zirconium ruthenium nitride (ZrRu3N4) (space group Cmmm, no. 65), at 6 GPa by DFT-r2SCAN → volume 10.1 Å^3/atom
Hf3Ta5N8 (space group Amm2) by MACE-MPA-0 (machine-learned potential) → volume 11.0 Å^3/atom
HSbS2 (space group C2/m, no. 12) by DFT (LDA) → volume 19.3 Å^3/atom
C5FeO5 (space group C2/c, no. 15) by r2SCAN+D3(BJ) → volume 15.0 Å^3/atom; vs experimental value: volume = 16.01 Å³/atom (diffraction)
EuCuTeF (space group P4/nmm, no. 129) by DFT-HSE06 → volume 20.8 Å^3/atom
hafnium cobalt germanide (HfCoGe) (space group Pnma, no. 62), +1.5% biaxial strain in the (010) plane by PET-OMat-S (machine-learned potential) → volume 15.4 Å^3/atom
C2F6Se (space group P2_1/m, no. 11) by PET-OMat-S+D3(BJ) (machine-learned potential) → volume 15.6 Å^3/atom
MgScTa (space group I4mm) by DFT-r2SCAN → volume 20.9 Å^3/atom
TaTi2SiC4 (space group P3m1, no. 156), -3% biaxial strain in the (10-10) plane by DFT-PBEsol → volume 12.1 Å^3/atom
sodium silver thallium fluoride (Na2AgTlF6) (space group R3, no. 146), -2% biaxial strain in the (11-20) plane by DFT-r2SCAN → volume 14.6 Å^3/atom
sodium lithium vanadium sulfide (NaLiV2S4) (space group P-3m1, no. 164) by DFT-PBEsol → volume 15.0 Å^3/atom
B3 beryllium sulfide, -1.5% biaxial strain in the (111) plane by SevenNet-0 (machine-learned potential) → volume 14.2 Å^3/atom
CrAu2 intermetallic (space group I4/mmm, no. 139), +2.4% uniaxial strain along [001] by r2SCAN+rVV10 → volume 16.7 Å^3/atom
barium hafnium oxide (Ba2HfO4) (space group I4/mmm, no. 139), -0.5% biaxial strain in the (110) plane by DFT-PBEsol → volume 16.2 Å^3/atom
RaCaScSbO6 (space group F-43m) by DFT-HSE06 → volume 13.6 Å^3/atom
titanium orthosilicate (space group P2_1, no. 4) by DFT-r2SCAN → volume 16.9 Å^3/atom
Mg5In (space group Amm2) by DFT-HSE06 → volume 22.9 Å^3/atom
NbAs2 (space group Pa-3) by DFT-r2SCAN → volume 21.4 Å^3/atom; vs experimental value: NbAs2 (C2/m): volume = 18.01 Å³/atom (295 K, diffraction)
cadmium lead selenide (Cd3PbSe4) (space group Pm-3m, no. 221) by DFT-PBEsol → volume 23.8 Å^3/atom
MoRu6Co3 intermetallic (space group P3m1, no. 156) by DFT-PBEsol → volume 12.7 Å^3/atom
In2Ga2Sn3 intermetallic (space group P-1, no. 2) by DFT-r2SCAN → volume 25.6 Å^3/atom
Ca3HgO (space group Pm-3m) by DFT (LDA) → volume 21.2 Å^3/atom
Nb2CoNi3 intermetallic (space group Cmmm, no. 65) by DFT-r2SCAN → volume 12.7 Å^3/atom
C4H10N2O4 (space group Pccn), +1% biaxial strain in the (010) plane by r2SCAN+D3(BJ) → volume 8.4 Å^3/atom; vs experimental value: unstrained C4H10N2O4 (Pccn): volume = 8.60 Å³/atom (293 K, diffraction)